Simulation summary

Compound, Symmetry, Case, observed, Theory, Remark, Result
hexagonal nickel monosulfide, -, -, NiS (R3m): highest zone-centre phonon 370 cm⁻¹ (Raman), GGA-PBEsol, without LO-TO splitting, highest optical phonon frequency at Γ 290 1/cm
Cd6S3Se2Te, P3m1, -, -, GGA-PBEsol, doubtful: it includes the strain energy of another functional's geometry, E_f -0.53 eV/atom
beta-germanium(IV) nitride, "P63/m, #176", "biaxial ε∥ = +3%, (0001) plane", -, r²SCAN, -, minimum optical phonon frequency ω_min at the Γ point (imaginary modes negative) 113.4 1/cm; average ε∞ 5.001
In2Ga2AlSb5, "F222, #22", -, -, PET-OMAD-S (machine-learned potential), -, energy relative to the ordered C2 structure -1.447 meV per atom
AlB3N3P, Pmm2, -, -, r²SCAN+D3(BJ), -, calculated electronic band gap 1.84 eV
TiHfCN, "R3m, #160", -, -, DFT-LDA, -, density of electronic states g(E) within roughly 0.2 eV on either side of the Fermi level 0.299 states/eV per atom; average band velocity magnitude at EF 6.606 10⁵ m/s
Pb3C2Ge, "P3m1, #156", -, -, r²SCAN, -, E_f 1.12 eV/atom
SbTe, "P63/mmc, #194", -, -, DFT-LDA, -, volume 37.1 A^3/atom
gamma-TiCu, P4/nmm, -, -, r²SCAN+rVV10, -, density of electronic states g(E) within roughly 0.2 eV on either side of the Fermi level 0.577 states/eV per atom; average band velocity magnitude at EF 3.928 10⁵ m/s
niobium pentachloride (NbCl5), "I4/m, #87", -, -, r²SCAN, doubtful, reciprocal of the direction-averaged inverse hole effective mass 3.640 m_e
HfTi3O8, "Cmmm, #65", -, -, HSE, -, calculated smallest valence-to-conduction band gap at the same k-point 3.592 eV
MnZn, "Pm-3m, #221", "biaxial ε∥ = +2%, (110) plane", "unstrained Mn0.50Zn0.50 (alloy, β1, CsCl type, Pm-3m): ordered moment 3.4 μB (for Mn, canted, total Mn moment, neutron diffraction)", GGA-PBE, -, density of electronic states g(E) within roughly 0.2 eV on either side of the Fermi level 0.508 states/eV per atom; average band velocity magnitude at EF 2.902 10⁵ m/s; spin polarization P close to the Fermi level -34.36 %; largest local spin magnetic moment μ_spin 2.779 μ_B
Bi2O2ICl, "Pmn21, #31", -, -, HSE06@PBE, -, calculated smallest valence-to-conduction band gap at the same k-point 2.869 eV
alpha-PbO2-type SnO2, Pbcn, -2.25% uniaxial strain along [100], "unstrained SnO2 (rutile, P42/mnm): highest zone-centre phonon 779.2 cm⁻¹ (powder, Raman)", r²SCAN, without LO-TO splitting, highest optical phonon frequency at Γ 749 1/cm
Cd5Pb3Te8, Cm, -, -, TASK, -, calculated electronic band gap 1.86 eV
HfPtS2Se2, -, two-dimensional structure, -, PBE0@PBE, -, calculated electronic band gap 1.88 eV
NaMgP, P63mc, +2.25% biaxial strain in the (0001) plane, -, GW (G0W0@LDA), -, calculated smallest valence-to-conduction band gap at the same k-point 1.632 eV
Hf2ZrNbO8, Pmm2, -, -, GGA-PBEsol, -, cell length a 3.556 Å; lattice constant b 3.556 Å; lattice parameter c 10.19 Å; density 8.623 g/cc; average nearest-neighbor distance ⟨dNN⟩ 2.057 Å; shortest Zr nearest-neighbour distance 2.070 Å
Y3Ru, "Pnma, #62", "biaxial ε∥ = -2%, (001) plane", -, PET-MAD-S 1.6 (machine-learned potential), -, strain energy 5.868 meV per atom; mean in-plane stress σ∥ (positive = tensile) -1.797 GPa
TiMoTe4, -, "two-dimensional structure, uniaxial ε = -1% along the shortest lattice translation", -, GGA-PBEsol, -, density of electronic states g(E) within roughly 0.2 eV on either side of the Fermi level 0.618 states/eV per atom; strain energy 0.755 meV per atom; 2D uniaxial stress σ (positive in tension) -0.806 N/m
Pb3ZrHf2O9, "P4mm, #99", -, -, AM05, -, calculated electronic band gap 2.20 eV
dhcp copper, -, +0.5% uniaxial deformation along [11-20], unstrained Cu (Fm-3m): volume 11.81 Å³/atom (diffraction), DFT-LDA, -, volume 10.9 A^3/atom
TaCrN2, P3m1, -, -, PET-OMat-S (machine-learned potential), without LO-TO splitting, highest optical phonon frequency at Γ 571 1/cm
BaSnP2O8, "C2/m, #12", -, -, DFT-LDA, doubtful, reciprocal of the direction-averaged inverse hole effective mass 2.381 m_e